compound  symmetry  experiment  functional  average volume per atom [Å3/atom]
orthorhombic CoPdAs  No. 62  -  PET-OMat-S (machine-learned potential)  13.8
CuAu-ordered Ga2AsP  -  -  GGA-PBE  22.2
MnVO4  P21/c  -  MACE-MPA-0 (machine-learned potential)  10.7
orthorhombic CaTiO3  No. 74  CaTiO3 (Pnma): volume = 11.18 Å³/atom (298 K, diffraction)  r²SCAN  11.3
rhombohedral Hf8C5  No. 166  -  GGA-PBEsol  14.9
cubic Ca3Ag  No. 221  -  PET-OMat-S (machine-learned potential)  32.7
wolframite-type ScTaO4  -  -  LDA  11.2
rhombohedral TaNb5Fe7  No. 160  -  SevenNet-l3i5 (machine-learned potential)  14.2